First-principles data

Compound; Symmetry; Functional; Result; experiment
cubic BaO3Sn; -; r2SCAN; unit-cell parameter a 4.133 Å; a = 4.108 Å (cubic perovskite)
BaMnO3; P63mc; AM05; μ_spin(Mn) 2.10 Bohr magnetons; BaMnO3 (P63/mmc): ordered moment = 1.31 μB (for Mn, 1.7 K, neutron powder diffraction)
yttrium telluride YTe3; Cmcm, No. 63; r2SCAN; volume 30.9 Å3/atom; -
calcium iron antimonide CaFe4Sb12; Im-3, No. 204; rVV10; magnetic moment per atom 0.12 μB per atom; -
calcium ferrite-type In2O4Sr; -; PBE0; volume 13.2 Å3/atom; volume = 13.10 Å³/atom (diffraction)
MnO3Si clinopyroxene; -; BLYP; formation energy per atom -2.34 eV atom⁻¹; MnO3Si (P-1): formation enthalpy = -2.624 eV/atom (298 K, crystalline)
lithium ytterbium tungsten oxide LiYbW2O8; P2/c, No. 13; revPBE+D3; volume 12.1 Å3/atom; volume = 11.82 Å³/atom (diffraction)
reedmergnerite (BNaO8Si3); -; RPBE; "unit-cell parameter a 6.950 Å; b-axis length 7.392 Å; unit-cell edge length c 7.620 Å; lattice angle α 114.46 deg; β angle 101.19 deg; unit-cell parameter γ 106.46 deg"; a = 7.839, b = 12.373, c = 6.807 Å (triclinic feldspar, B ordered in T1o, single crystal, 300 K, C-1 setting, single-crystal X-ray diffraction, on the paper's own axes)